DFT results

Crystal & Symmetry & System & Functional & Volume per atom [Å^3/atom] & measured \\
\hline
Ba$_{2}$Ag$_{4}$CuGe$_{3}$ & P-4m2, #115 & +0.5% biaxial strain in the (001) plane & PET-OMAD-S (machine-learned potential) & 22 & - \\
HfNbAg & I4mm, #107 & - & MS-PBEl & 19 & - \\
Sc$_{5}$SiSe$_{4}$S & C2/m, #12 & - & PET-OMAD-S (machine-learned potential) & 21 & - \\
Bi$_{2}$Sb$_{4}$SeTe$_{8}$ & Cm, #8 & +2.4% biaxial strain in the (001) plane & rev-vdW-DF2 & 34 & - \\
VMo3 & Fm-3m & at 2.5 GPa & DFT-PBEsol & 15 & - \\
AlB$_{3}$As$_{4}$ & R3m, #160 & +3% uniaxial strain along [1-100] & DFT-r2SCAN & 16 & - \\
Ir$_{21}$B$_{6}$Sn$_{2}$ & Fm-3m, #225 & at 20 GPa & DFT-PBEsol & 12 & - \\
β-ZrSi & - & - & HISS & 17 & volume = 17.49 Å³/atom (diffraction) \\
C$_{2}$H$_{2}$N$_{2}$S$_{2}$ & Pbca, #61 & at 4.5 GPa & HSE06+D3(BJ) & 11 & C2H2N2S2 (Pbca) at ambient pressure: volume = 14.53 Å³/atom (296 K, diffraction) \\
BaSrAgCuO$_{4}$ & Pmmm, #47 & - & PET-MAD-S 1.6 (machine-learned potential) & 15 & - \\
Cs$_{2}$NpCl$_{6}$ & Fm-3m, #225 & - & DFT-r2SCAN & 34 & - \\
B11 TiAu & - & - & BEEF-vdW & 17 & TiAu (Pm-3m): volume = 17.23 Å³/atom (diffraction) \\